Formula  Space group  Method  Remark  Result  measured
NaNi12B6  R-3m  r2SCAN  -  ρ 7.02 g/cc; signed distance to the hull of all other phases (positive above) 15 meV per atom; crystal binding energy relative to isolated atoms 5.21 eV per atom; D(E_F) 0.47 per eV per atom  -
K2CuF4  Cmce  r2SCAN+rVV10  -  ρ 3.42 g/cc; signed distance to the hull of all other phases (positive above) -4 meV per atom; crystal binding energy relative to isolated atoms 3.95 eV per atom  K2CuF4 (tetragonal): density 3.31 g/cm³ (298 K, X-ray density)
tetragonal NaInSe2  I-42d, no. 122  r2SCANh  -  volume 30.2 Å³/atom  NaInSe2 (R-3m): volume 23.79 Å³/atom (diffraction)
cubic Na2PtCl6  Fm-3m, no. 225  HSE06  -  calculated smallest direct gap 2.96 eV  -
tetragonal Cs2TlTaS4  I-42m, no. 121  r2SCAN+rVV10  -  enthalpy of formation -1.26 eV per atom  -
monoclinic Sr2Pt13Au4  C2/m, no. 12  r2SCAN  -  enthalpy of formation -0.34 eV per atom  -
cubic Fe2NiRh  Pm-3m, no. 221  r2SCAN  -  net magnetization 2.04 Bohr magnetons per atom  -
LuHfTaO6  Pna21  r2SCAN  -  ρ 9.54 g/cc; signed distance to the hull of all other phases (positive above) 29 meV per atom; crystal binding energy relative to isolated atoms 7.55 eV per atom  -
hexagonal KBaSb  P63/mmc, no. 194  r2SCAN+rVV10  -  net magnetization 0.00 Bohr magnetons per atom  -
orthorhombic ZnCo2S4  Pnma, no. 62  HSE06  -  calculated band gap E_g 0.66 eV  -
hexagonal CsAuSb  P63/mmc, no. 194  r2SCAN  -  net magnetization 0.08 Bohr magnetons per atom  -
ThNi3Pt2  P6/mmm  r2SCAN  -  largest atomic magnetic moment 0.54 Bohr magnetons; magnetization 0.18 T; magnitude of the spin polarization at the Fermi level 48 %; lowest energy among non-FM spin configurations, referenced to FM 25 meV per magnetic atom  -
HoOI  P4/nmm  r2SCAN+rVV10  4f levels left out  calculated band gap E_g 3.82 eV  -
hexagonal Na3Be3SiAs2  P-6m2, no. 187  r2SCAN  -  shear modulus G 29 GPa; Young's modulus 72 GPa  -
cubic Hg3Te2I2  I213, no. 199  HSE06+D3  -  net magnetization 0.00 Bohr magnetons per atom  -
orthorhombic TmFeNi3B4  Pmn21, no. 31  PBE  4f levels left out  calculated band gap E_g 0.00 eV  -